{"compound": "AgBiO2", "space_group": "R-3m", "method": "DFT (PBE)", "mean atomic volume [Å³ per atom]": 19}
{"compound": "Na2S", "space_group": "P4_2/mnm", "method": "rev-vdW-DF2", "electron band mass [mₑ]": 0.30}
{"compound": "ZnHgI4", "space_group": "P-4m2", "system": "-1.6% uniaxial strain along [100]", "method": "DFT (LDA)", "calculated minimum vertical band gap [eV]": 1.587}
{"compound": "KI", "system": "sheet, on the lattice of TlI", "method": "HSEsol", "calculated bandgap [eV]": 5.1}
{"compound": "Fe2S3", "space_group": "R-3c", "system": "-1.5% uniaxial strain along [0001]", "method": "DFT (r2SCAN)", "mean atomic volume [Å³ per atom]": 14}
{"compound": "wurtzite AlN", "space_group": "P6_3mc", "method": "BLYP", "elastic modulus C33 [GPa]": 368.6, "elastic modulus C44 [GPa]": 116.2, "measured": "C33 390 GPa, C44 118 GPa"}
{"compound": "HfNbSn2S8", "space_group": "Cm", "system": "-0.5% biaxial strain in the (100) plane", "method": "PBE+D3(BJ)", "mean atomic volume [Å³ per atom]": 22}
{"compound": "NbP", "space_group": "I4_1md", "system": "+0.75% biaxial strain in the (110) plane", "method": "PET-MAD-S 1.6 (machine-learned potential)", "mean atomic volume [Å³ per atom]": 16}
{"compound": "GaSb", "space_group": "P4/nmm", "system": "on the lattice of AlSb", "method": "rev-vdW-DF2", "average nearest-neighbor distance ⟨dNN⟩ [angstrom]": 3.044, "mean distance between the gallium site and the 12 closest atoms [angstrom]": 3.083}
{"compound": "post-perovskite MgGeO3", "space_group": "Cmcm", "method": "DFT (r2SCAN)", "calculated bandgap [eV]": 3.5, "measured": "MgGeO3 (Pbca): optical gap 5.68 eV (polycrystal, 295 K, diffuse reflectance)"}
{"compound": "CdZnSi2O6", "space_group": "R3", "method": "DFT (PBEsol)", "mean atomic volume [Å³ per atom]": 10}
{"compound": "RuCo3Ge2Si2", "space_group": "Cm", "system": "-2% biaxial strain in the (001) plane", "method": "DFT (PBEsol)", "longest Ge–neighbour distance in the first coordination sphere [angstrom]": 2.889, "εzz (z normal to the (001) plane) [%]": 1.711}